Computed values

[EAM (force field)] FeCo₃ (Pmm2, no. 25), (010) biaxial strain, ε = -2%: energy relative to the unstrained cell = 9.953 meV/atom, mean in-plane stress, positive in tension = -7.716 GPa
[PET-OMAD-S (machine-learned potential)] ZrTiN₂ (P6̄m2, no. 187), (0001) biaxial strain, ε = +1.5%: lowest optical phonon at the zone centre (negative if imaginary) = 191.1 cm⁻¹
[DFT (LDA)] Mo₃SnS₄Se₄ (Pmm2, no. 25), (010) biaxial strain, ε = -0.75%: density of states within about 0.4 eV of the Fermi level = 0.239 states/eV per atom
[MACE-MPA-0 (machine-learned potential)] InGaP₂ (P4̄m2, no. 115), at the lattice parameters of InGaAs₂: shear modulus (Hill average) = 29.45 GPa, Young's modulus (Hill average) = 71.02 GPa, elastic constant C11 = 82.02 GPa, elastic constant C12 = 9.99 GPa, elastic constant C13 = 26.53 GPa, elastic constant C33 = 72.18 GPa
[PET-OMat-S (machine-learned potential)] NbNiSi₄ (R3̄m, no. 166): bulk modulus = 139 GPa
[BLYP] Ta₇WCN₅ (Amm2, no. 38): theoretical band gap = 0.00 eV
[DFT-PBEsol] AlBiO₄ (P3₂21, no. 154), at the lattice parameters of AlSbO₄ (remark: doubtful): mean electronic relative permittivity = 4.382, long-wavelength refractive index (mean over directions) = 2.093
[SevenNet-0+D3(BJ) (machine-learned potential)] SiO₂ (I4₁/amd, no. 141): lowest optical phonon at the zone centre (negative if imaginary) = 306.0 cm⁻¹
[DFT-PBE] Zn₃Ga₂O₆ (R3m, no. 160) (remark: without LO-TO splitting): top optical phonon = 618 cm-1
[PBE+D3(BJ)] MoReS₃Se (P3m1, no. 156), (0001) biaxial strain, ε = +2.4%: lattice constant a = 3.248 Å, lattice constant c = 23.96 Å, density = 6.940 g/cm³, mean distance to the nearest neighbour = 2.425 Å, shortest distance from S to its first shell of neighbours = 2.374 Å, longest distance from S to its first shell of neighbours = 2.422 Å
[DFT-PBEsol] Co2Si (Pnma): lattice constant a = 4.807 Å, lattice constant b = 3.670 Å, lattice constant c = 6.972 Å, density = 7.880 g/cm³, mean distance to the nearest neighbour = 2.280 Å; vs experiment: a = 4.918, b = 3.738, c = 7.109 Å (diffraction, on the paper's own axes), density 7.28 g/cm³ (C37)
[DFT-PBE] Ge₇Si (Cmm2, no. 35): theoretical band gap = 0.00 eV
[PBE+D3(BJ)] InGa₃S₄ (P3m1, no. 156) (remark: without LO-TO splitting): top optical phonon = 355 cm-1
[DFT-PBE] bcc Fe: net moment = 2.29 μB/atom; vs experiment: saturation moment per atom 2.219 μB (bcc, extrapolated to 0 K)
[DFT (LDA)] HfZrSn2Se8, sheet: hole mass (harmonic mean over directions) = 0.257 m_e
[PBE+D3(BJ)] Hf₂ZrSe₆ (P3̄m1, no. 164), (0001) biaxial strain, ε = -1%: strain normal to the (0001) plane = 0.380 %